DFT results

full-Heusler Sr2AuBi; PBEsol+D3; calculated smallest direct gap 0.420 eV
ZrV2N3 (P4/nmm), lattice fixed to that of ZrTi2N3; rev-vdW-DF2; density of states within about 0.4 eV of the Fermi level 0.768 states/eV per atom
zinc blende cadmium selenide (F-43m); PBE0; volume 28.9 Å³/atom; vs experiment: CdSe (P63mc): volume 28.05 Å³/atom (diffraction)
ZrTa3C4 (I4/mmm); GAM; formation energy -0.10 eV/atom
antimony phosphate (Cmcm); GGA-PBEsol; volume 13.6 Å³/atom
aluminum niobate (I4_1md), +0.75% shear deformation between [001] and [100]; HSE06+BSE; binding energy of the lowest direct exciton 0.614 eV; refractive index at 589 nm with excitons 2.276
InAsS3 (C2/m); HSE06+D3(BJ); mean electron effective mass 0.64 m_e
TiMoPt2Al4 (Pmmm); vdW-DF2; volume 16.3 Å³/atom
Nb2Mo4IrGa (Pm); r²SCAN; formation energy -0.21 eV/atom
TiTaWPt (F-43m); PET-MAD-S 1.6 (machine-learned potential); volume 16.0 Å³/atom
Y2ZnGeO6 (R-3); DFT-LDA; formation energy -2.95 eV/atom
TiPtAg (P4/nmm); AM05; formation energy -0.53 eV/atom
LiVTe2 (P6_3/mmc), biaxially strained by +2% in the (0001) plane; GGA-PBEsol; energy relative to the unstrained cell 5.773 meV/atom; mean in-plane stress, positive in tension 2.223 GPa
YLuZnIn (I4/mmm); r²SCAN; density of states within about 0.4 eV of the Fermi level 0.551 states/eV per atom; highest zone-centre vibration of the computed cell 174.8 cm⁻¹; energy of mixing from Y2ZnIn and Lu2ZnIn in the P4/mmm structure 1.420 meV/atom
Mo3WO12 (Cm); HSE; volume 14.0 Å³/atom
FePtNi4 (P2/m); GGA-PBEsol; net magnetic moment 0.99 μB/atom